* SrBiBO₄ (C2/m), same cell size and shape as BaBiBO₄: r2SCAN mean distance to the closest neighbouring atom 1.752 Å, ⟨d_NN⟩ (Sr site, 9-fold coordination) 2.846 Å
* Rh₂Sn₃Ge (Fmm2), same cell size and shape as Rh₂InSn₃: PBEsol+DMFT maximum dynamically screened moment of a d shell in the paramagnetic state 0.052 μB, largest unscreened (instantaneous) d-shell local moment 1.174 μB, QP mass enhancement 1.067
* RbScMgBr₆ (P312): PBEsol (remark: doubtful) m_e* 2.65 m0
* Nb2WSi6 (C222), on the lattice of V2WSi6: PBEsol+DMFT maximum dynamically screened moment of a d shell in the paramagnetic state 0.062 μB, largest unscreened (instantaneous) d-shell local moment 1.696 μB, QP mass enhancement 1.043
* MgTe (Fm-3m), +3% biaxial strain in the (111) plane: r2SCAN wavenumber of the lowest-lying optical phonon at the Brillouin zone centre (negative if imaginary) 117.9 cm⁻¹
* Hg₇S₂Te₅ (R3m): PBEsol (remark: metallic, and in good metals electrons carry most of the heat; the lattice part leaves out scattering by electrons, so may be too high) wavenumber of the lowest-lying optical phonon at the Brillouin zone centre (negative if imaginary) 12.41 cm⁻¹, directionally averaged lattice thermal conductivity κ_L at 300 K 0.481 W m⁻¹ K⁻¹, in-plane (⊥ c) lattice thermal conductivity at 300 K 0.451 W m⁻¹ K⁻¹, κ_L,c(300 K) 0.543 W m⁻¹ K⁻¹, average κ_L at 300 K (isotopically pure) 0.482 W m⁻¹ K⁻¹
* zinc tin trioxide (Amm2): HSE06 formation energy from the elements -1.35 eV atom⁻¹
* CaZn₂Ge₂ (C2/m): r2SCAN (remark: doubtful) polarization-averaged intraband plasma energy 1.698 eV
* SrMg₄Ge₃ (P4/mmm): PBEsol elastic modulus C33 100.2 GPa, elastic modulus C44 40.20 GPa, VRH Poisson's ratio 0.207, longitudinal sound speed in the polycrystalline material 5.215 km/s, shear sound speed (polycrystalline) 3.169 km/s, θ_D^el 370.1 K
* HfGe₂TiO₈ (Imm2): r2SCAN wavenumber of the lowest-lying optical phonon at the Brillouin zone centre (negative if imaginary) 46.63 cm⁻¹
* Sc₂SeTe (R3̄m): MACE-MPA-0 (machine-learned potential) (remark: without LO-TO splitting) highest phonon wavenumber at q = 0 (without LO–TO splitting) 207 cm⁻¹
* SrZnAs (C2/m): HSE06 computed smallest direct gap 1.390 eV
* Cu6ZnAl (P-6m2): HISS mean density of states in a window of roughly ±0.2 eV centred on E_F 0.234 states/eV per atom
* hexagonal Pd₂Ge (P6̄2m), (0001) in-plane biaxial strain of -2%: PET-OMat-S (machine-learned potential) wavenumber of the lowest-lying optical phonon at the Brillouin zone centre (negative if imaginary) 49.72 cm⁻¹
* carborundum (I2₁2₁2₁): r2SCAN longest Si–neighbour distance in the first coordination sphere 2.224 Å
* LiY₂AuO₂Te₂ (P4̄m2): PET-OMat-S (machine-learned potential) mean atomic volume 20.2 Å^3/atom
* LaMnFeGe₂ (I4̄m2), same cell size and shape as LaMnFeSi₂: HSE03 computed band-gap energy 0.00 eV
* Hf₂TaWS₄Se₄ (C2/m): r2SCAN+rVV10 formation energy from the elements -1.18 eV atom⁻¹
* CsRbBi2S4 (C2): HSE06 formation energy from the elements -0.80 eV atom⁻¹
* BiSbAlS₄Br (Cm): r2SCAN+D3(BJ)-ATM computed band-gap energy 1.90 eV
* Pd₄TeSe₇ (P3m1): HSE06 mean atomic volume 20.6 Å^3/atom
* Sc2InAl2N5 (R-3m), -2.4% biaxial strain in the (0001) plane: HSE06 computed band-gap energy 1.76 eV
* SiGe₃N₄O₂ (P1): MS1 m_e* 0.37 m0
* Mg₃ZnSi₂O₈ (R3̄m): r2SCAN wavenumber of the lowest-lying optical phonon at the Brillouin zone centre (negative if imaginary) 143.8 cm⁻¹, mean clamped-ion dielectric constant 3.094, long-wavelength index of refraction (isotropic average) 1.759, birefringence Δn (n_e − n_o) -0.027
* high-temperature hexagonal barium monoaluminate, applied [11̄00]–[0001] shear of +3.6%: optB88-vdW computed band-gap energy 4.03 eV [experiment: unstrained BaAl2O4 (P63): band gap 5.8 eV (approximate)]
* TiNbWAl (P4mm), at 2.5 GPa: r2SCAN (remark: without LO-TO splitting) highest phonon wavenumber at q = 0 (without LO–TO splitting) 320 cm⁻¹
* CrWCl₄F₂ (P1̄): r2SCAN mean density of states in a window of roughly ±0.4 eV centred on E_F 0.414 states/eV per atom, spin polarisation of the electronic states near the Fermi level -26.04 %, largest on-site spin moment 3.353 μB
* Ca₂LaYZn₂ (Pm): r2SCAN+SOC mean atomic volume 29.6 Å^3/atom
* Sr₂SSe (P4/mmm), (110) in-plane biaxial strain of -1.5%: r2SCAN E_strain 5.657 meV/atom, direction-averaged in-plane stress σ_ip (positive for tension) -2.041 GPa
* Hf₂MnRh (P4/mmm), -1.6% [110] uniaxial strain: r2SCAN mean atomic volume 16.2 Å^3/atom
* delafossite AgInO2 (R-3m), -3% uniaxial strain along [11-20], other dimensions held: PBEsol (remark: without LO-TO splitting) highest phonon wavenumber at q = 0 (without LO–TO splitting) 622 cm⁻¹ [experiment: unstrained AgInO2 (3-layer polytype, R-3m): highest zone-centre phonon 614 cm⁻¹ (powder, Raman)]
* Sc₂GaN₃ (P3̄m1): LDA hole effective mass (harmonic mean over directions) 0.641 m0